1. RhSrGe$_3$ (space group I4mm), at 2.5 GPa: DFT (r2SCAN) lattice parameter a 4.416 angstrom, unit cell dimension c 10.05 angstrom, calculated density 6.918 g/cc, mean nearest-neighbour distance 2.593 angstrom, shortest Ge–X distance (X in the first shell) 2.407 angstrom, longest Ge bond length in the first coordination shell 2.705 angstrom
2. AgAuCuLa (space group R3m): hybrid DFT (HSE06) density of states N(E) averaged over approximately E$_F$ ± 0.2 eV 0.479 states/eV per atom, average electron speed at the Fermi level 5.467 10⁵ m/s
3. Fe$_3$Ru$_3$TiHf$_2$Ge$_3$ (space group Imm2): DFT (r2SCAN) calculated density 11.02 g/cc, mean nearest-neighbour distance 2.579 angstrom, lattice parameter a 4.264 angstrom, b lattice parameter 12.80 angstrom, unit cell dimension c 6.038 angstrom, mean separation ⟨d⟩ between titanium and its 8 closest neighbors 2.573 angstrom
4. CoNiAg (space group Imm2), on the lattice of CoNiCu: DFT (r2SCAN) (remark: without LO-TO splitting) top zone-centre optical mode 329 cm^-1
5. Au5Ni (space group P4/mmm): OFR2 calculated band gap 0.00 eV
6. rock-salt ZnO (space group Fm-3m): DFT (LDA) average volume per atom 9.3 Å3/atom [observed: ZnO (P63mc): volume 11.90 Å³/atom (293 K, diffraction)]
7. PtTi$_2$HfS$_8$ (space group C2/m): DFT (r2SCAN) minimum optical phonon frequency ω$_{min}$ at the Γ point (imaginary modes negative) -129.8 cm^-1
8. Co$_4$Si$_3$Ge$_5$ (space group P$\bar{4}$3m): SG4 density of states N(E) averaged over approximately E$_F$ ± 0.4 eV 0.449 states/eV per atom, energy of mixing ΔE$_{mix}$ (reference states: CoSi$_2$ and CoGe$_2$, both in space group Fm$\bar{3}$m) 38.40 meV/atom